ordered EuS0.5Te0.5 [P4/mmm], -1% strain applied along the [001] axis / PBEsol / maximum atom-resolved spin moment 7.052 μB
zinc-blende indium phosphide / r²SCAN / mean atomic volume 25.8 Å3/atom [observed: volume 25.03 Å³/atom (diffraction)]